Calculated properties

crystal & symmetry & system & functional & remark & average volume per atom [Å^3/atom] & experiment \\
\hline
Ta2S5 & Pmmn, #59 & - & DFT (PBE) & doubtful: it relaxed to a cell whose proportions differ from the given one's by over 8% & 30.1 & - \\
YNaF2I2 & R3m, #160 & - & PBE+D3(BJ) & - & 25.6 & - \\
PbRbI2Br & P4/mmm, #123 & external pressure of 1.5 GPa & PET-OMat-S (machine-learned potential) & - & 45.1 & - \\
bismuth scandium oxide (BiScO3) & R3m, #160 & - & DFT (PBEsol) & - & 14.2 & BiScO3 (C2): volume = 13.73 Å³/atom (diffraction) \\
ordered Ga0.75Al0.25As & Cm, #8 & (001) plane strained biaxially by -1% & GFN1-xTB (tight binding) & - & 23.2 & - \\
NiPdGe2 & P2_1/m, #11 & -1.5% [010] uniaxial strain & DFT (PBEsol) & - & 14.5 & - \\
TiWO4 & Cmmm, #65 & (010) plane strained biaxially by -2% & PET-OMat-S (machine-learned potential) & doubtful: it relaxed to a cell whose proportions differ from the given one's by over 8% & 11.2 & - \\
InLaN2 & P4/mmm, #123 & external pressure of 3 GPa & r2SCAN+rVV10 & - & 15.6 & - \\
ordered Ta0.5Nb0.5C & Imma, #74 & - & DFT (LDA) & - & 10.8 & - \\
K4P3Br3 & Cm, #8 & external pressure of 4.5 GPa & DFT (PBE) & - & 28.3 & - \\
SnCO4 & C2, #5 & - & SevenNet-0 (machine-learned potential) & - & 14.1 & - \\
VCa3CAs2 & P-6m2, #187 & - & DFT (PBEsol) & - & 21.7 & - \\
layered MnLi2O3 & C2/m, #12 & (001) plane strained biaxially by -3% & MACE-MPA-0 (machine-learned potential) & - & 8.3 & unstrained MnLi2O3 (C2/m): volume = 8.24 Å³/atom (diffraction) \\
Na2AgInP2 & P-4m2 & - & MS2 & - & 21.0 & - \\
NbTi2N3 & C2/m, #12 & (001) plane strained biaxially by -2% & DFT (PBEsol) & - & 9.5 & - \\
sodium hexafluoronickelate(III) (Na3NiF6) & P2_1/c, #14 & - & PBE+U & - & 12.7 & volume = 12.11 Å³/atom (diffraction) \\